1. TaV3Mn4Co8 intermetallic in Pm-3m: r2SCAN magnetization M 1.5 μB/atom
2. titanium gallium carbide Ti6Ga2C in Fm-3m: PBEsol ΔE_f -0.5 eV/atom
3. Zr4BTe4 in C2/m: PBEsol frequency of the lowest Γ-point optical mode (negative values denote imaginary frequencies) 67.22 cm-1
4. ZnCd7SeTe7 in R3m, neutral tellurium on the cadmium site (Te_Cd) (site 3 of 7), relative to the pure elements, supercell of 48 atoms: PBEsol formation energy 2.2 eV
5. niobium silicide Nb3Si2 in P4/mbm, (100) surface, film 16.8 angstroms in thickness: r2SCAN+SOC calculated VBM–CBM gap 0.0 eV
6. Sc4Pd2AgGa intermetallic in R-3m, neutral silver monovacancy (V_Ag), 32-atom host supercell: r2SCAN average displacement of first-nearest-neighbor atoms away from the defect site -0.082 angstrom, max. displacement of host atoms 0.086 angstrom
7. magnesium cadmium zinc oxide MgCdZnO3 in P63mc, neutral zinc self-interstitial (Zn_i), relative to the pure elements, supercell of 48 atoms: MACE-MPA-0+D3(BJ) (machine-learned potential) formation energy 1.7 eV
8. Nb10AgAu intermetallic in C2/m: PET-MAD-S 1.6 (machine-learned potential) bulk modulus B 146 GPa
9. ilmenite-type SnZnO3, beryllium atom occupying a tin lattice site (Be_Sn), 1 out of 8: PBEsol calculated largest gap near E_F 1.520 eV, calculated E_gap (HOMO-LUMO) 0.092 eV; vs measured: undoped SnZnO3 (R-3): optical gap 3.7 eV (at an unstated temperature, by optical absorption)
10. calcium copper antimonide CaCuSb in P63/mmc, (11-20) surface, film 4.4 angstroms in thickness: r2SCAN conduction band minimum below the vacuum level 2.9 eV
11. Ga2S2Te in C2/m: rev-vdW-DF2 DOS within ~0.4 eV of E_F 0.271 states/eV per atom
12. As2S2Se, zinc atom occupying an arsenic lattice site (Zn_As) (site 2 of 2) in a sheet, 1 out of 8: PBEsol VBM depth below vacuum 5.6 eV